Computed values

Within PBEsol, monoclinic AgBi2F8 [C2/m, #12] is found to have a calculated band gap of 0.00 eV.
When Cs2Hg3Sn2S8 (P-1) is measured, a = 7.878, b = 9.157, c = 6.803 Å (on the paper's own axes). Cs2Hg3Sn2S8 [P-1] was studied in PBEsol, where its a-axis lattice constant equals 6.810 Å, its lattice parameter b equals 7.883 Å and its c-axis lattice parameter equals 9.102 Å.
Ca_Ba in orthorhombic BaHOI [Pnma, #62] (substituted fraction x = 1/8) was studied in PBEsol, where its substitution energy equals 0.31 eV.
A neutral Pt vacancy (next to 6 Se) in Hf2Pt2S3Se5 [P3m1] (48-atom cell) was studied in r²SCAN+D3(BJ), where its avg. 1NN radial relaxation around the defect (+ outward, − inward) equals -0.130 Å and its largest atomic shift in the host crystal equals 0.888 Å.
A two-dimensional crystal of PdNb2Te6 was studied in rev-vdW-DF2, where its work function Φ equals 4.74 eV.
Within r2SCAN, a film, in (110) orientation, of VRu (approx. thickness 8 Å, Mn instead of the outermost Ru) (remark: doubtful) is found to have a net magnetization of 0.08 Bohr magnetons per atom.
Within HSE06, tetragonal BeZnS2 [I-42d, #122] is found to have a calculated minimum vertical band gap of 4.152 eV.
Within HSE06, Co_Ni in cubic Mo3Ni [Pm-3n, #223] (substituted fraction x = 1/8) is found to have a substitution energy of 0.94 eV.